At the MACE-MPA-0 (machine-learned potential) level, Ta4NbVN6 in P-6 shows a volume of 10.9 Å³ per atom. According to HISS, Fr6H2BrCl3 in #8 (+1.5% biaxial strain parallel to (100)) has a computed smallest direct gap of 4.017 eV, an energy relative to the unstrained cell of 0.890 meV/atom and a mean in-plane stress, positive in tension of 0.223 GPa. According to LDA, fluorite-type nickel disilicide (+0.75% biaxial strain parallel to (110)) has a lowest optical phonon at the zone centre (negative if imaginary) of 308.2 cm⁻¹. According to r²SCAN, Mo3Sb in #223 has a density of states within about 0.2 eV of the Fermi level of 0.567 states/eV per atom. At the CHGNet 0.3.0 (machine-learned potential) level, NbPt3 in Pm-3m (+1% biaxial strain in the (001) plane, other dimensions held) (remark: without LO-TO splitting) shows a top optical phonon of 98 cm⁻¹. At the r2SCAN+rVV10 level, LaNiGe in P4/nmm shows a volume of 20.6 Å³ per atom. At the MACE-MPA-0 (machine-learned potential) level, ZrAuCu in P-6m2 (remark: without LO-TO splitting) shows a top optical phonon of 204 cm⁻¹. At the SG4 level, zinc-blende magnesium telluride shows a volume of 33.2 Å³ per atom. As measured, MgTe (P63mc) has a volume of 32.42 Å³/atom (diffraction).